Calculated properties

| Compound | Space group | Theory | V/N [Å^3/atom] | experiment |
|---|---|---|---|---|
| Mg2PdO4 | Imma, No. 74 | r²SCAN+rVV10 | 10.8 | - |
| wurtzite cadmium(II) sulfide | P63mc, No. 186 | r²SCAN+rVV10 | 25.0 | volume 25.12 Å³/atom (diffraction) |
| ScTa3C3 | Cmcm | DFT (PBEsol) | 12.6 | - |
| Sr4IrO6 | R-3c, No. 167 | DFT (r2SCAN) | 14.8 | volume 14.79 Å³/atom (diffraction) |